NiSbTi (#216) by HSE06+D3 -> formation energy -0.7 eV/atom
Mn5Si3O12 (Ia-3d) by PBE+U -> volume 11 Å³/atom [expt.: volume = 10.40 Å³/atom (diffraction)]
bcc rubidium by B3LYP -> lattice constant a 5.747 Å [expt.: a = 5.59 Å (12 K)]
defect chalcopyrite zinc thiogallate by BLYP -> volume 23 Å³/atom
RbSb (#19), geometry from r2SCAN plus rVV10 nonlocal correlation by an optimally tuned hybrid with spin-orbit coupling -> calculated band gap 1.4 eV [expt.: band gap = 0.88 eV]
pyrite-type PtSb2 (Pa-3) by revPBE+D3 -> isotropic shear modulus 64.3 GPa, isotropic Young's modulus 164 GPa, isotropic Poisson's ratio 0.279, elastic constant C11 244 GPa, elastic constant C12 64.3 GPa, elastic constant C13 64.3 GPa [expt.: C11 = 260 GPa (pyrite, single crystal, 298 K, ultrasonic pulse-echo), C12 = 68 GPa (pyrite, single crystal, 298 K, ultrasonic pulse-echo)]
helvine (Be₃Mn₄O₁₂SSi₃) by RPBE -> lattice constant a 8.395 Å [expt.: a = 8.29 Å (helvite)]
Ba₃Cs₂O₁₄P₄ (#19), using the r²SCAN-relaxed structure by G0W0 from r2SCAN, plus r2SCAN's shift by spin-orbit coupling -> calculated band gap 8.0 eV
lithium tungstate (#148) by SCAN -> calculated least direct gap 5.73 eV
BiCsGeS₄ (#14) by r2SCAN -> formation energy -0.8 eV/atom
sulvanite copper niobium sulfide by r2SCAN+rVV10 -> formation energy -0.7 eV/atom
Mo₃O₈Zn₂ (#186) by r2SCAN0 -> formation energy -2.0 eV/atom
millerite (nickel(II) sulfide) by optB86b-vdW -> spin moment of Ni 0.00 μB [expt.: NiS (nickel arsenide structure, P63/mmc): ordered moment = 1.7 μB (for Ni, low-temperature antiferromagnetic phase)]
Cs₂In₂O₁₆Te₆ (#2), using the r²SCAN-relaxed structure by PBE0 -> calculated least direct gap 5.16 eV
bixbyite lanthanum oxide by PBE -> calculated least direct gap 3.68 eV [expt.: La2O3 (C-form, Ia-3): optical gap = 5.6 eV (film, onset of strong absorption, UV absorption edge)]
rock-salt RbCl (Fm-3m) by r2SCAN0 (remark: without LO-TO splitting) -> highest zone-center phonon 118 cm-1 [expt.: RbCl (Fm-3m): highest zone-centre phonon = 118 cm⁻¹ (film, far-infrared transmission)]